Computed values

[LAK] InCoNi (P3m1, no. 156): calculated band gap = 0.00 eV
[PBEsol] MgSiAs2O8 (Amm2, no. 38): calculated band gap = 2.21 eV
[HSE03] Hf2TiSiO8 (I-4m2), +1.2% uniaxial strain along [110]: calculated band gap = 5.27 eV
[LDA] spinel cadmium aluminate, uniaxial strain ε = +1.6% along [001]: calculated band gap = 2.82 eV
[r2SCAN] SnHf2O6 (P-3m1, no. 164): calculated band gap = 3.26 eV
[GW (G0W0@PBEsol)] GaY3N4 (P-43m): calculated band gap = 1.16 eV
[HSE06] boron arsenide (BAs), free-standing 2D crystal: calculated band gap = 1.16 eV
[PBEsol] HfZr2Pb3O9 (Pm, no. 6): calculated band gap = 2.58 eV
[r2SCAN] BST50 (BaSrTi2O6) (P4/mmm, no. 123), under 3 GPa: calculated band gap = 2.18 eV; vs experimental value: Ba0.5Sr0.5TiO3 (alloy, Pm-3m): optical gap = 3.05 eV (film, spin-coated at 5500 rpm on Si, annealed at 850 C, Tauc plot from reflectance)
[HSE06] TiGe2O6 (C2, no. 5), lattice fixed to that of TiSi2O6: calculated band gap = 6.02 eV
[WC] ZnMg5S6 (C2/m, no. 12), uniaxial strain ε = +2% along [100]: calculated band gap = 1.78 eV
[rev-vdW-DF2] Sn3S2Se (C2/m), +2% uniaxial strain along [001], other dimensions held: calculated band gap = 0.37 eV
[GW (G0W0@PBE)] Al3YN4 (Cmmm, no. 65), biaxially strained by +3% in the (001) plane: calculated band gap = 2.70 eV
[PBE] PtCrK4F12 (R-3m, no. 166): calculated band gap = 0.00 eV
[HSE06@PBE] epsilon-indium monoselenide, biaxially strained by -1.6% in the (0001) plane: calculated band gap = 1.21 eV; vs experimental value: unstrained InSe (P-6m2): band gap = 1.31 eV (4 K, near-band-edge photoluminescence peak)
[GLLB-SC] ZnHgS2 (P3m1, no. 156), under 1 GPa: calculated band gap = 1.09 eV
[HSE06] GaInSeTe (P-6m2, no. 187): calculated band gap = 0.97 eV
[HSE06@PBE] Al2GaInP4 (Pm, no. 6), uniaxial strain ε = +1.5% along [010]: calculated band gap = 2.18 eV
[GW (G0W0@PBE)] beta-cristobalite silicon dioxide (I-42d, no. 122): calculated band gap = 8.85 eV; vs experimental value: SiO2 (phase not stated): band gap = 9.0 eV (indirect)
[LDA] Ti2ZrNbSi4 (Pmmm, no. 47): calculated band gap = 0.00 eV
[GW (G0W0@PBE)] sodium iodide (NaI) (Fm-3m, no. 225), under 0.5 GPa: calculated band gap = 5.64 eV; vs experimental value: NaI (Fm-3m) at ambient pressure: band gap = 5.8 eV
[r²SCAN+rVV10] Sn4Ag3Pt (P2/m, no. 10): calculated band gap = 0.00 eV
[PBE] Sn3Ge4Se4Te3 (R3m), +2.4% biaxial strain in the (0001) plane: calculated band gap = 0.17 eV
[HSE06@PBE] Al2Ga2SbAs3 (Fmm2, no. 42): calculated band gap = 1.24 eV
[LDA] Sn2BiTaO6 (Fm-3m): calculated band gap = 0.45 eV
[r2SCAN] NbW3S8, sheet, +1.2% uniaxial strain along a shortest lattice vector: calculated band gap = 0.00 eV
[LDA] BiAgAsI (R3m, no. 160), lattice fixed to that of AgBiPI: calculated band gap = 0.00 eV
[AM05] Cd2BiCl (R-3m): calculated band gap = 0.00 eV
[PBE] FePt3 (P4/mmm, no. 123), biaxially strained by +1.2% in the (001) plane: calculated band gap = 0.00 eV
[optB88-vdW] NbMoN2 (Pmm2): calculated band gap = 0.00 eV
[HSE06@PBE] HZO (HfZrO4) (Pban, no. 50): calculated band gap = 6.25 eV
[LDA] IrMo3 (Pm-3n, no. 223), biaxially strained by -1.5% in the (110) plane: calculated band gap = 0.00 eV; vs experimental value: unstrained IrMo3 (Pm-3n): band gap = 0 eV (a metal, no gap)